First-principles data

formula & symmetry & case & theory & result & measured \\
\hline
Ge$_{2}$K$_{2}$O$_{7}$Sr$_{2}$ & No. 147 & - & PBEsol & mean electronic relative permittivity 3.020; long-wavelength refractive index (mean over directions) 1.738; birefringence (extraordinary less ordinary index) -0.092 & - \\
AlIn3Se4 & Cm & - & LDA & mean electron mass 0.09 electron masses & - \\
Cs$_{2}$F$_{5}$In & No. 123 & Rb$_{\mathrm{Cs}}$ defect, substitution level 1/8 & PBEsol & substitution energy 0.18 eV & - \\
hexagonal O$_{3}$W & No. 191 & - & HSEsol & calculated band gap 1.62 eV & O3W (hexagonal, P6/mmm): band gap = 2.74 eV (nanostructure, UV-vis diffuse reflectance) \\